Calculated properties

β-GaLiO2; rVV10; isotropic shear modulus 46.6 GPa; tensile modulus (isotropic) 119 GPa; ν (polycrystalline) 0.280; single-crystal elastic constant C11 169 GPa; single-crystal elastic constant C12 68.8 GPa; single-crystal elastic constant C13 52.6 GPa
ZrSiO4 (I4_1/amd); PBE+D3; isotropic shear modulus 100 GPa; tensile modulus (isotropic) 260 GPa; ν (polycrystalline) 0.298; single-crystal elastic constant C11 396 GPa; single-crystal elastic constant C12 63.3 GPa; single-crystal elastic constant C13 146 GPa [experimental value: shear modulus 109 GPa (zircon, single crystal, 298 K, isotropic average, nonmetamict), Young's modulus 165 GPa (zircon, ceramic, 298 K), Poisson's ratio 0.25 (zircon, 298 K), C11 424.3 GPa (zircon, single crystal, 298 K, nonmetamict), C12 68.1 GPa (single crystal, 295 K, adiabatic), C13 149.5 GPa (zircon, single crystal, nonmetamict)]
FeSiO3 (Pbca); PBE0; isotropic shear modulus 50.8 GPa; tensile modulus (isotropic) 125 GPa; ν (polycrystalline) 0.227; single-crystal elastic constant C11 131 GPa; single-crystal elastic constant C12 45.8 GPa; single-crystal elastic constant C13 25.0 GPa [experimental value: shear modulus 54 GPa (ferrosilite), Poisson's ratio 0.28 (295 K, Voigt-Reuss-Hill average of measured elastic constants)]
B2 FeTi; AM05; isotropic shear modulus 104 GPa; tensile modulus (isotropic) 267 GPa; ν (polycrystalline) 0.288; single-crystal elastic constant C11 419 GPa; single-crystal elastic constant C12 106 GPa; single-crystal elastic constant C13 106 GPa [experimental value: C11 310 GPa (B2 (CsCl type), ultrasonic resonance and velocity), C12 86 GPa (B2 (CsCl type), ultrasonic resonance and velocity)]
AlB2-type ZrB2; PBE0; isotropic shear modulus 258 GPa; tensile modulus (isotropic) 579 GPa; ν (polycrystalline) 0.120; single-crystal elastic constant C11 617 GPa; single-crystal elastic constant C12 51.8 GPa; single-crystal elastic constant C13 120 GPa [experimental value: shear modulus 221 GPa, Young's modulus 500 GPa (298 K, common value for TiB2, ZrB2 and HfB2), Poisson's ratio 0.144 (298 K), C11 568 GPa (hexagonal), C12 56.9 GPa (single crystal, 300 K), C13 121 GPa (hexagonal)]
rock-salt HfN; revTPSS; isotropic shear modulus 162 GPa; tensile modulus (isotropic) 409 GPa; ν (polycrystalline) 0.261; single-crystal elastic constant C11 636 GPa; single-crystal elastic constant C12 110 GPa; single-crystal elastic constant C13 110 GPa [experimental value: shear modulus 141 GPa (isotropic average), Young's modulus 411 GPa (rock salt), Poisson's ratio 0.25 (cubic), C11 679 GPa (rock salt), C12 119 GPa (rock salt)]
Be4B (P4/nmm); r2SCAN+rVV10; isotropic shear modulus 161 GPa; tensile modulus (isotropic) 349 GPa; ν (polycrystalline) 0.0868; single-crystal elastic constant C11 386 GPa; single-crystal elastic constant C12 -16.8 GPa; single-crystal elastic constant C13 50.6 GPa [experimental value: shear modulus 135 GPa (ceramic, contains BeO and BeB2 impurities and some porosity), Poisson's ratio 0.094 (ceramic, 1.5% voids)]
NiCeC2 (Amm2); RPBE; isotropic shear modulus 68.6 GPa; tensile modulus (isotropic) 174 GPa; ν (polycrystalline) 0.269; single-crystal elastic constant C11 169 GPa; single-crystal elastic constant C12 55.5 GPa; single-crystal elastic constant C13 75.9 GPa
312 MAX phase Ti3GeC2; vdW-DF3-opt2; isotropic shear modulus 134 GPa; tensile modulus (isotropic) 324 GPa; ν (polycrystalline) 0.207; single-crystal elastic constant C11 367 GPa; single-crystal elastic constant C12 96.2 GPa; single-crystal elastic constant C13 99.3 GPa [experimental value: shear modulus 142 GPa (300 K, ultrasonic pulse echo), Young's modulus 343 GPa (312 MAX phase), Poisson's ratio 0.196 (300 K, resonant ultrasound spectroscopy)]
wurtzite CdS (P63mc); DFT (PBEsol); isotropic shear modulus 17.3 GPa; tensile modulus (isotropic) 47.5 GPa; ν (polycrystalline) 0.371; single-crystal elastic constant C11 85.8 GPa; single-crystal elastic constant C12 52.5 GPa; single-crystal elastic constant C13 45.0 GPa [experimental value: shear modulus 15 GPa, Young's modulus 45 GPa, Poisson's ratio 0.38, C11 90.7 GPa, C12 52.12 GPa (quoted from Bolef et al.), C13 46.4 GPa (hexagonal (6mm), single crystal)]
Cu4YBa2O8 (Cmmm); PBE+D3; isotropic shear modulus 42.8 GPa; tensile modulus (isotropic) 114 GPa; ν (polycrystalline) 0.332; single-crystal elastic constant C11 258 GPa; single-crystal elastic constant C12 77.7 GPa; single-crystal elastic constant C13 108 GPa
pyrochlore Zr2La2O7; DFT (PBE); isotropic shear modulus 83.0 GPa; tensile modulus (isotropic) 212 GPa; ν (polycrystalline) 0.275; single-crystal elastic constant C11 263 GPa; single-crystal elastic constant C12 103 GPa; single-crystal elastic constant C13 103 GPa [experimental value: shear modulus 94.2 GPa (pyrochlore, ceramic, 298 K, fully dense value, ultrasonic pulse-echo), Young's modulus 236.2 GPa (polycrystal, 95.5% dense, pulse-echo), Poisson's ratio 0.268 (pyrochlore, 298 K, ultrasonic pulse-echo)]
Bi4Si3O12 (I-43d); AM05; isotropic shear modulus 51.2 GPa; tensile modulus (isotropic) 118 GPa; ν (polycrystalline) 0.152; single-crystal elastic constant C11 128 GPa; single-crystal elastic constant C12 20.5 GPa; single-crystal elastic constant C13 20.5 GPa
akermanite MgCa2Si2O7; HSE06+D3; isotropic shear modulus 42.5 GPa; tensile modulus (isotropic) 112 GPa; ν (polycrystalline) 0.315; single-crystal elastic constant C11 164 GPa; single-crystal elastic constant C12 90.9 GPa; single-crystal elastic constant C13 57.1 GPa [experimental value: C11 175 GPa (295 K, piezoelectric resonance), C13 66 GPa (295 K, piezoelectric resonance)]
VTbO4 (I4_1/amd); PBE+U; isotropic shear modulus 48.7 GPa; tensile modulus (isotropic) 130 GPa; ν (polycrystalline) 0.330; single-crystal elastic constant C11 226 GPa; single-crystal elastic constant C12 43.4 GPa; single-crystal elastic constant C13 81.7 GPa [experimental value: C11 240 GPa, C12 55 GPa]
SnMn3 (P6_3/mmc); HSE06+D3 (remark: D3 may have made this false; near a switch in D3); isotropic shear modulus 44.5 GPa; tensile modulus (isotropic) 111 GPa; ν (polycrystalline) 0.248; single-crystal elastic constant C11 131 GPa; single-crystal elastic constant C12 39.2 GPa; single-crystal elastic constant C13 47.5 GPa [experimental value: C13 18.1 GPa (hexagonal kagome, antiferromagnetic, single crystal, 300 K, resonant ultrasound spectroscopy)]